vdW-DF-cx predicts that AgNCO (space group R3m, No. 160) (remark: doubtful: it relaxed to a cell whose proportions differ from the given one's by over 8%) has a harmonic mean of the directional hole effective masses of 1.206 m_0.

r2SCAN+rVV10 gives RbPb2F5 (space group I4/mmm) (remark: without LO-TO splitting) a top zone-centre optical mode of 363 1/cm.

GGA-PBEsol gives Al6Cu3Ir (space group P3m1, No. 156) a V/N of 15 Å³/atom.

r²SCAN predicts that HfZr4SiN2 (space group P-6m2, No. 187) (biaxial ε∥ = +2.4%, (0001) plane) has a V/N of 17 Å³/atom.

MS2 predicts that GaScB2O6 (space group R-3, No. 148) has an electron band mass of 1.67 m_0.

RPA@r2SCAN gives SnSrSe2 (space group P4/mmm, No. 123) a ΔEf of -1.4 eV/atom.

HSE gives 6H-ZnS a theoretical Eg of 3.3 eV. As measured, it has a band gap of 3.84 eV (6H).

r2SCAN+D3(BJ) predicts that C10H18Br2N4S2Sn (space group P-1, No. 2) (+1.2% [010] uniaxial strain) (remark: doubtful: the cells may differ in a second way, such as a distortion that only some of them made, so their differences needn't come from the stated change) has a harmonic mean of the directional hole effective masses of 3.847 m_0 and an energy relative to the unstrained structure of -0.863 meV atom⁻¹.

HSE predicts that Ta3Ti (space group Fm-3m, No. 225) has a B0 of 178 GPa.

LDA+SOC gives MgBa2SeO6 (space group Fm-3m, No. 225) a theoretical Eg of 0.8 eV.

GGA-PBEsol predicts that GaNiZr4 (space group P4/mcc, No. 124) (under an applied pressure of 12 GPa) has a density of states within about 0.4 eV of the Fermi energy of 1.093 states/eV per atom.

PET-OMat-S (machine-learned potential) predicts that TiNb3P4 (space group Pmm2) has a min. optical phonon freq. at Γ (imag. as negative) of 82.24 1/cm.

GFN1-xTB (tight binding) predicts that Al2In3P5 (space group R3m, No. 160) (biaxial ε∥ = -3%, (11-20) plane) has a V/N of 24 Å³/atom.

rVV10 predicts that C10H4Cl5NO2S (space group P-1, No. 2) (-2% [001] uniaxial strain) has a min. optical phonon freq. at Γ (imag. as negative) of 35.62 1/cm.

vdW-DF gives SnZnTa4C2 (space group P-6m2, No. 187) (constrained to the Ta4ZnGaC2 lattice) a density of states within about 0.2 eV of the Fermi energy of 0.512 states/eV per atom.

DD-RSH-CAM gives C4H8N2O4 (space group C2/m) (+3.6% shear strain between [100] and [010]) a theoretical direct band gap of 7.260 eV.

GGA-PBEsol predicts that ZrTi3Ge2 (space group Fmm2) (+2.4% uniaxial strain along [100]) has a density of states within about 0.2 eV of the Fermi energy of 0.690 states/eV per atom, an energy relative to the unstrained structure of 5.891 meV atom⁻¹ and an applied uniaxial stress (σ > 0 for tension) of 4.486 GPa.

rev-vdW-DF2 predicts that CrSbBi (space group C2/m, No. 12) (constrained to the MoSbBi lattice) (remark: doubtful: it relaxed to a cell whose proportions differ from the given one's by over 8%) has a density of states within about 0.2 eV of the Fermi energy of 0.787 states/eV per atom.

TASK predicts that RuCo4 (space group I4/m) has a magnetic moment of 1.8 μB per atom.

GGA-PBEsol predicts that Ge4SiC5 (space group Cm, No. 8) has a V/N of 12 Å³/atom.

r2SCAN+rVV10 gives Sr2In3GaO8 (space group R-3m) a V/N of 14 Å³/atom.

DD-RSH-CAM predicts that Li3TaO4 (space group I-43m) has a theoretical Eg of 7.9 eV. Experimentally, Li3TaO4 (alloy, Fm-3m) has a band gap of 4.65 eV.

GFN1-xTB (tight binding) predicts that Ru8Co (space group I4/mmm, No. 139) (remark: without LO-TO splitting) has a top zone-centre optical mode of 211 1/cm.

r²SCAN predicts that Fe3Cr5 (space group Cmmm, No. 65) (remark: doubtful) has a magnetic moment of 0.7 μB per atom.